DFT results

Calculations on MgY2F8(001) in C2/m (12.9 Å film) with HSE yield a calculated lowest direct band-gap energy E_dir of 8.452 eV.
Calculations on a 2D sheet of SnPtS3Se in Cm (3 layers) with r²SCAN yield a calculated lowest direct band-gap energy E_dir of 1.503 eV.
Calculations on a 2D sheet of Pt3PdSe8 in R-3m (2 layers) with r2SCAN+D3(BJ) yield a calculated lowest direct band-gap energy E_dir of 0.839 eV.
With HSE, we obtain for CdHg2Se2Te(100) in Cmc2_1 (13.2 Å film) a calculated lowest direct band-gap energy E_dir of 1.411 eV.
With r2SCAN+D4, we obtain for Rb2TeO2F4 in C2/m a calculated lowest direct band-gap energy E_dir of 3.904 eV.
Calculations on Mg2Sn2GeO8 in C2/m with HISS yield a calculated lowest direct band-gap energy E_dir of 5.353 eV and a harmonic average of the effective mass of holes over crystal directions of 2.928 m0.
Calculations on ordered In0.5Al0.5Se(100) in I4/mcm (4.1 Å film) with SG4 (remark: doubtful: the gap is so narrow that the bands may be crossed or inverted) yield a calculated lowest direct band-gap energy E_dir of 0.186 eV.
Calculations on the (100) surface of NaLiZnO2 in C2/m (21.1 Å film) with GGA-PBEsol yield a calculated lowest direct band-gap energy E_dir of 1.768 eV.
With sX-LDA, we obtain for MgPb2SSe2(11-20) in P3m1 (6.1 Å film) a calculated lowest direct band-gap energy E_dir of 1.204 eV.
With HSE, we obtain for CdAs2(001) in P2_1/c (12.3 Å film) a calculated lowest direct band-gap energy E_dir of 0.638 eV.
With HSE, we obtain for ordered Cd0.6Zn0.4Te(010) in Cm (8.9 Å film) a calculated lowest direct band-gap energy E_dir of 2.347 eV. In experiments on Cd0.6Zn0.4Te (alloy, F-43m), the band gap is 1.84 eV (film, 4.5 K, exciton photoluminescence plus binding energy).
Calculations on CsRb4Br5 in Immm with r²SCAN yield a calculated lowest direct band-gap energy E_dir of 4.863 eV.
With DFT-LDA, we obtain for NaHgF3(11-20) in R3c (11.7 Å film) a calculated lowest direct band-gap energy E_dir of 1.978 eV.
With HSE12s+SOC, we obtain for ScAsTe(100) in P4/nmm (3.9 Å film) a calculated lowest direct band-gap energy E_dir of 0.718 eV.
With HSE, we obtain for KGeNO(100) in Pca2_1 (14.4 Å film) a calculated lowest direct band-gap energy E_dir of 3.732 eV.
Calculations on Zn2NBr(100) in Pna2_1 (15.5 Å film) with HSE yield a calculated lowest direct band-gap energy E_dir of 2.732 eV. As measured, bulk Zn2NBr (Pna21) has a band gap of 3.28 eV.
With HSE, we obtain for the (11-20) surface of TiSi2C3 in P3m1 (9.4 Å film) a calculated lowest direct band-gap energy E_dir of 1.676 eV.
With GGA-PBEsol, we obtain for a film with its surfaces parallel to the (001) planes of LaBiO4 (about 10 Å thick (on the ordered crystal's own axes), with S for the outermost O) a calculated lowest direct band-gap energy E_dir of 0.299 eV.
With sX-LDA, we obtain for Rb2NaP(10-10) in P6_3/mmc (9.1 Å film) (remark: doubtful: the gap is so narrow that the bands may be crossed or inverted) a calculated lowest direct band-gap energy E_dir of 0.152 eV.
Calculations on PbGeI4 in C2/m with TM yield a calculated lowest direct band-gap energy E_dir of 2.169 eV.
Calculations on a 2D sheet of AlAsSiS in P3m1 (3 layers) with HSEsol yield a calculated lowest direct band-gap energy E_dir of 1.723 eV and a harmonic average of the effective mass of holes over crystal directions of 0.178 m0.
With HSE, we obtain for In3Ga2AsSb4(010) in Cm (6.7 Å film) a calculated lowest direct band-gap energy E_dir of 0.839 eV.
Calculations on the (11-20) surface of CsRhSe2 in P-3m1 (11.6 Å film) with r2SCAN+D3(BJ)-ATM yield a calculated lowest direct band-gap energy E_dir of 0.565 eV.
Calculations on RbSr2BiO5 in Immm with HSE yield a calculated lowest direct band-gap energy E_dir of 3.026 eV.